Calculated properties

When K1 Na1 Nb1 O6 Ta1 in Pmmm (-2.4% biaxial strain in the (100) plane) is calculated with DFT-PBEsol, the cell volume per atom is 12.0 A^3/atom.

When Pb2 Si1 Sn3 in P3m1 is calculated with DFT-PBEsol, the cell volume per atom is 34.2 A^3/atom.

We ran AM05 on C4 Ge3 Si6 Zr1 in R3m and found that its cell volume per atom is 14.5 A^3/atom.

We ran PET-MAD-S 1.6 (machine-learned potential) on Co2 O6 Sr1 Zr1 in P4/mmm (at 6 GPa) and found that its cell volume per atom is 9.8 A^3/atom.

When Pb1 S5 Sn4 in I4/mmm (+0.75% biaxial strain in the (001) plane) is calculated with DFT-r2SCAN, the cell volume per atom is 25.2 A^3/atom.

When As1 Ga2 Sb1 in R3m is calculated with DFT-PBEsol, the cell volume per atom is 25.6 A^3/atom.

When Co1 Ni1 Si4 in P4/mmm (-2.4% uniaxial strain along [100]) is calculated with GFN1-xTB (tight binding), the cell volume per atom is 14.1 A^3/atom.

We ran DFT-PBEsol on Au6 Cs4 S5 in P31m (+1.5% uniaxial strain along [0001]) and found that its cell volume per atom is 32.4 A^3/atom. Experiment gives unstrained Au6 Cs4 S5 (P31m) a volume of 32.04 Å³/atom (diffraction).

We ran DFT-PBEsol on Co2 Ni1 Ru2 Si10 in Cm (+2% biaxial strain in the (001) plane) and found that its cell volume per atom is 13.6 A^3/atom.

When Co1 Ni3 Pt2 in Cm (+2.4% biaxial strain in the (100) plane) is calculated with MACE-MPA-0 (machine-learned potential), the cell volume per atom is 13.0 A^3/atom.

When Mg3 O5 Zn2 in R-3m (at 4 GPa) is calculated with PET-OMAD-S+D3(BJ) (machine-learned potential), the cell volume per atom is 9.1 A^3/atom.

When Si7 Sn5 in Cm (-1% biaxial strain in the (001) plane) is calculated with PET-OMAD-S (machine-learned potential), the cell volume per atom is 25.1 A^3/atom.

When Al2 Ga1 In1 O6 in Cm (-3% biaxial strain in the (010) plane) is calculated with DFT-r2SCAN, the cell volume per atom is 10.4 A^3/atom.

We ran PET-OMat-S+D3(BJ) (machine-learned potential) on In4 S1 Se2 Te1 in R3m and found that its cell volume per atom is 29.8 A^3/atom.

We ran DFT-r2SCAN on Cd2SeTe in Cm (+2% biaxial strain in the (001) plane) and found that its cell volume per atom is 32.7 A^3/atom.

We ran DFT-PBEsol on Ba1 Pt1 Si3 in I4mm and found that its cell volume per atom is 19.2 A^3/atom.